DFT results

PBEsol run on Sc2ZnSnO6 in R3, -1% uniaxial strain along [0001] finished: static dielectric constant = 18
vdW-DF-cx run on KRbLaYTe4 in P2/m, No. 10 finished: formation energy = -1.5 eV/atom
PBEsol+DMFT run on ZnNi2Ga in P4/mmm, No. 123 finished: calculated band gap = 0.0 eV
HLE17 run on W3MoSi8 in P4/mmm, No. 123 finished: density of states within about 0.4 eV of the Fermi level = 0.106 states/eV per atom
optB88-vdW run on LaO2 in C2/m finished: volume = 16 Å³/atom
BEEF-vdW run on Ga3AlN3Sb in Cm, No. 8, -2.4% biaxial strain in the (001) plane finished: volume = 15 Å³/atom
DD-r2SCANH run on Cs4SiGeS6 in Cm, No. 8, at 8 GPa finished: calculated smallest direct gap = 4.698 eV
PBEsol run on B2PAs in P-4m2, No. 115, at 8 GPa (remark: without LO-TO splitting) finished: highest zone-center phonon = 794 cm-1
MEAM (force field) run on C15 TiCo2, +5.4% shear strain between [001] and [110] finished: lowest optical phonon at the zone centre (negative if imaginary) = 90.20 cm⁻¹
r2SCAN run on 2H-WTe2, +1.6% uniaxial strain along [0001] finished: calculated band gap = 1.0 eV [expt.: WTe2 (Pmn21): band gap = 0.07 eV (nanostructure, 1 layer, micro-focus laser ARPES at 30-40 K)]
r2SCAN run on alpha-cristobalite GeO2, +2.25% uniaxial strain along [100], other dimensions held finished: energy relative to the unstrained cell = 1.097 meV/atom, uniaxial stress, positive in tension = 1.050 GPa
PBEsol run on ZrVCSi in P-3m1 finished: bulk modulus = 182 GPa